First-principles data

Within r²SCAN, Ta₂EuK₂O₇ in I4/mmm, #139 is found to have a mean atomic volume of 14 Å3/atom.
ScCe₂B₆C₃ in P6/mmm, #191 was studied in r²SCAN, where its mean atomic volume equals 11 Å3/atom.
Within r²SCAN, Ni₃LaAs₂ in C2/m, #12 is found to have a mean atomic volume of 16 Å3/atom.
Ni₂Ti₃Hf in Cmcm, #63 was studied in r²SCAN, where its mean atomic volume equals 16 Å3/atom.
Within r²SCAN, Rh₄Ni₃Si in I4/mmm, #139 is found to have a mean atomic volume of 12 Å3/atom.
CuCaSrO₂Br₂ in I4mm, #107 was studied in r²SCAN+U+rVV10, where its mean atomic volume equals 19 Å3/atom.
Mn₂Ge in P6̄2m, #189 was studied in r²SCAN, where its mean atomic volume equals 14 Å3/atom.
Within r²SCAN, InLa₈ in C2/m, #12 is found to have a mean atomic volume of 35 Å3/atom.
PdRh₂CaB in P4/mmm, #123 was studied in r²SCAN, where its mean atomic volume equals 15 Å3/atom.
Na4V2O7 in C2/m was studied in r²SCAN, where its mean atomic volume equals 14 Å3/atom.
Within r²SCAN+rVV10, Sn2BiSb2 in R-3m is found to have a mean atomic volume of 30 Å3/atom.
Bi₂Ba₅OSe in P4/mmm, #123 was studied in r²SCAN+rVV10, where its mean atomic volume equals 37 Å3/atom.
Zn₈Mg₃Y in R3m, #160 was studied in r²SCAN, where its mean atomic volume equals 17 Å3/atom.
HoB₂C₂ in P4/mbm, #127 was studied in r²SCAN, where its mean atomic volume equals 10 Å3/atom. Experiment gives it a volume of 10.09 Å³/atom (diffraction).
Within r²SCAN, Sn₄AuRh₃Ca₂ in P4̄m2, #115 is found to have a mean atomic volume of 22 Å3/atom.
Tc₂SeS₃ in P1̄, #2 was studied in r²SCAN+rVV10, where its mean atomic volume equals 19 Å3/atom.
Within r²SCAN+U, Mn2AlO6 in P-31m is found to have a mean atomic volume of 9 Å3/atom.
Within r²SCAN+rVV10, Sr₃As₂O in Pbam, #55 is found to have a mean atomic volume of 24 Å3/atom.
Within r²SCAN, IrNi₅Ti₂ in Pbam, #55 is found to have a mean atomic volume of 12 Å3/atom.
Within r²SCAN, Be₂AgBaCl₈ in R3̄, #148 is found to have a mean atomic volume of 23 Å3/atom.
In₂AuCuTe₄ in I4̄2m, #121 was studied in r²SCAN+rVV10, where its mean atomic volume equals 31 Å3/atom.
Within r²SCAN, Sn₂LiNaS₄ in Fmm2, #42 is found to have a mean atomic volume of 22 Å3/atom.
Within r²SCAN, CdCa₃S₄ in P4/mmm, #123 is found to have a mean atomic volume of 22 Å3/atom.
Within r²SCAN, Fe3Zn2 in P-1 is found to have a mean atomic volume of 12 Å3/atom.